First-principles data

WMoO6 in P2_1/m, No. 11 (+1% biaxial strain in the (001) plane) was studied in WC, where its computed lowest direct bandgap equals 2.057 eV. Within r2SCAN meta-GGA, TaMoCuAl5 in P4/mmm, No. 123 is found to have a mean atomic volume of 15.0 Å^3/atom. LiAg2Ga in Fm-3m, No. 225 was studied in DFT (PBE), where its computed bandgap equals 0.00 eV. Within SevenNet-l3i5 (machine-learned potential), AlBN2 in R3m (+2% biaxial strain in the (0001) plane, other dimensions held) (remark: without LO-TO splitting) is found to have a highest Γ-point phonon frequency of 974 cm⁻¹. Within rev-vdW-DF2, Sn8S3Se3Te2 in Pm (-1.5% uniaxial strain along [100]) is found to have a cell length a of 4.526 Å, a lattice parameter b of 4.217 Å, a length of lattice vector c of 23.24 Å, a density ρ of 5.757 g/cm³, a mean NN distance of 2.750 Å and a minimum first-shell coordination distance d_min of Se of 2.755 Å. Within SevenNet-0+D3(BJ) (machine-learned potential), SnCdO2 in Cm, No. 8 is found to have a mean atomic volume of 18.5 Å^3/atom. Experimentally, Al (Fm-3m) has a C44 of 28.5 GPa (cubic, single crystal, 298 K), a Poisson's ratio of 0.33 (fcc), a longitudinal speed of sound of 6350 m/s (ultrasonic), a transverse speed of sound of 3.1 km/s (273 K) and a Debye temperature of 428 K (compiled low-temperature limit). alpha-Al was studied in DFT (PBE), where its elastic modulus C44 equals 33.15 GPa, its Poisson's ratio from the Hill-averaged bulk and shear moduli equals 0.330, its speed of sound (longitudinal, polycrystalline) equals 6.579 km s⁻¹, its polycrystalline shear wave velocity equals 3.317 km s⁻¹ and its Debye temperature (elastic) equals 434.9 K. Within DFT (PBE), Ho2Co3Ge5 in C2/c, No. 15 is found to have a cell length a of 11.03 Å, a lattice parameter b of 11.78 Å, a length of lattice vector c of 5.724 Å and an interaxial angle β in the conventional cell of 119.2 deg. InCu3O2 in R-3m, No. 166 (+3.6% biaxial strain in the (0001) plane) was studied in DFT-LDA, where its computed bandgap equals 0.00 eV. Within r2SCAN meta-GGA, wurtzite GaAs in P63mc is found to have a frequency of the lowest Γ-point optical mode (negative values denote imaginary frequencies) of 57.04 cm⁻¹. Within AM05, H4MnO2Cl2 in C2/m, No. 12 is found to have a net magnetization of 0.56 Bohr magnetons per atom. HfCrNO in R3m, No. 160 was studied in DFT (PBEsol), where its net magnetization equals 0.25 Bohr magnetons per atom. HfTiN2 in P3m1 (-0.5% uniaxial strain along [1-100]) was studied in MACE-MPA-0 (machine-learned potential), where its energy relative to the unstrained structure equals 0.295 meV/atom and its uniaxial normal stress (compression negative) equals -1.769 GPa. CaTiNP in R3m, No. 160 was studied in PET-OMAD-S (machine-learned potential), where its B0 equals 125 GPa. Experimentally, Ag2S (P21/c) has a volume of 18.93 Å³/atom (diffraction). Within PET-MAD-S 1.6 (machine-learned potential), Ag2S in Pn-3m, No. 224 is found to have a mean atomic volume of 26.6 Å^3/atom. SiGeO4 in F-43m was studied in HSE06 hybrid DFT, where its computed lowest direct bandgap equals 5.783 eV. As measured, unstrained Si3N4 (γ, spinel, Fd-3m) has a band gap of 5.05 eV. Within GFN1-xTB (tight binding), β-Si3N4 in P63/m (+3% biaxial strain in the (11-20) plane, other dimensions held) is found to have a computed lowest direct bandgap of 4.976 eV. Experimentally, unstrained CaSe (NaCl type, Fm-3m) has a smallest direct gap of 4.9 eV (single crystal, 2 K, direct gap at X point). Within SCAN, NaCl-type CaSe (+1.5% uniaxial strain along [110]) is found to have a computed lowest direct bandgap of 3.412 eV. Within MACE-MPA-0+D3(BJ) (machine-learned potential), Mg2TiGeO6 in R3, No. 146 is found to have an elastic modulus C44 of 77.02 GPa, a Poisson's ratio from the Hill-averaged bulk and shear moduli of 0.274, a speed of sound (longitudinal, polycrystalline) of 8.068 km s⁻¹, a polycrystalline shear wave velocity of 4.502 km s⁻¹ and a Debye temperature (elastic) of 690.1 K. Within PET-OMAD-S (machine-learned potential), InAl3As4 in P-43m, No. 215 is found to have a mean atomic volume of 24.1 Å^3/atom. Si4GeC3 in P-43m (-2% biaxial strain in the (110) plane) was studied in DFT (PBE) (remark: doubtful), where its energy relative to the unstrained structure equals 12.25 meV/atom. Within DFT (PBE), La2CuSi in P4/mmm is found to have a density ρ of 6.153 g/cm³, a mean NN distance of 3.184 Å, a cell length a of 3.639 Å, a length of lattice vector c of 7.530 Å and an average of the 14 shortest interatomic distances from the Si site of 3.394 Å. Li2TaNbO6 in R3, No. 146 (+3% uniaxial strain along [0001]) was studied in DFT (PBE), where its mean transverse strain ε_trans equals -0.739 %. cubic AlF3 was studied in DFT (PBE), where its Poisson's ratio from the Hill-averaged bulk and shear moduli equals 0.244, its speed of sound (longitudinal, polycrystalline) equals 8.800 km s⁻¹, its polycrystalline shear wave velocity equals 5.120 km s⁻¹ and its Debye temperature (elastic) equals 735.8 K.